## Li2PtGe [F-43m]
r2SCAN+rVV10 results
mass density: 8.75 g/cm^3
energy above the convex hull of competing phases: -35 meV/atom
cohesive energy: 4.00 eV atom⁻¹
density of states at the Fermi energy: 0.32 per eV per atom

## CsPbSb [P63mc]
r2SCAN+rVV10 results
atomic volume: 42.0 Å³/atom

## Pt2PdSi [Pnma]
DFT (PBE) results
bulk modulus K: 192 GPa

## NaAlTe2 [I4/mcm]
DFT (PBE) results
magnetic moment: 0.00 μB per atom

## TaReO6 [No. 12]
r2SCAN+rVV10 results
shear modulus G: 36 GPa
Young's modulus (Y): 84 GPa

## YNbF8 [P42/mmc]
DFT (PBE) results
mass density: 2.66 g/cm^3
energy above the convex hull of competing phases: 29 meV/atom
cohesive energy: 5.53 eV atom⁻¹

## CrWF6 [No. 12]
r2SCAN+U results
magnetic moment: 0.00 μB per atom

## ordered BiI0.5Br0.5 [No. 12]
r2SCAN+D4 results
atomic volume: 38.9 Å³/atom

## lithium scandium tetrafluoride [No. 119]
r2SCAN meta-GGA results
mass density: 2.77 g/cm^3
cohesive energy: 5.37 eV atom⁻¹

## alpha-quartz germanium dioxide, compare: structure
RPBE results
V0 (RPBE): 15.13 Å³/atom
E_form (GGA-RPBE): -1.467 eV atom⁻¹
experiment: volume = 13.53 Å³/atom (diffraction), formation enthalpy = -540.1 kJ/mol (quartz form, 298 K)

## Cs2BaSrI6 [No. 12]
HSE06 hybrid DFT results
calculated band gap Eg: 4.57 eV

## YHg2 [P6/mmm]
DFT (PBE) results
bulk modulus K: 62 GPa

## ordered SrSe0.5S0.5 [No. 141]
r2SCAN+rVV10 results
magnetic moment: 0.00 μB per atom

## Y3MnAl3Ge2 [No. 189]
DFT (PBE) results
E_form: -0.65 eV atom⁻¹

## Zr2MnAl3 [No. 194]
r2SCAN meta-GGA results
mass density: 5.03 g/cm^3
energy above the convex hull of competing phases: -30 meV/atom
cohesive energy: 4.77 eV atom⁻¹
density of states at the Fermi energy: 0.47 per eV per atom

## La2InGa2 [No. 55]
r2SCAN meta-GGA results
E_form: -0.73 eV atom⁻¹

## Sc6FeCo [No. 38]
DFT (PBEsol) results
atomic volume: 19.4 Å³/atom

## BaZn(CO3)F2 [No. 176]
r2SCAN meta-GGA results
atomic volume: 12.5 Å³/atom
experiment: volume = 12.56 Å³/atom (diffraction)

## V(P2)(PO4) [P4/n]
r2SCAN+U results
largest atomic magnetic moment: 1.46 μB
saturation magnetic polarisation Js: 0.00 T
energy gain of the FM state over the most stable alternative spin configuration: -8 meV per magnetic atom

## ThCl4 [I41/a]
r2SCAN meta-GGA results
mass density: 4.54 g/cm^3
energy above the convex hull of competing phases: -431 meV/atom
cohesive energy: 4.75 eV atom⁻¹
experiment: density = 4.64 g/cm³ (tetragonal); ThCl4 (I41/amd): cohesive energy = 4.75 eV per atom (heats of formation)

## SrY2Te4 [No. 10]
r2SCAN+rVV10 results
magnetic moment: 0.00 μB per atom

## Mn3FeO4 [No. 16]
r2SCAN+U results
atomic volume: 13.0 Å³/atom

## Ca2Mn2(CN2)N2 [No. 166]
r2SCAN+rVV10 results
mass density: 3.62 g/cm^3
cohesive energy: 5.14 eV atom⁻¹

## IrAsSe [No. 198]
r2SCAN meta-GGA results
bulk modulus K: 168 GPa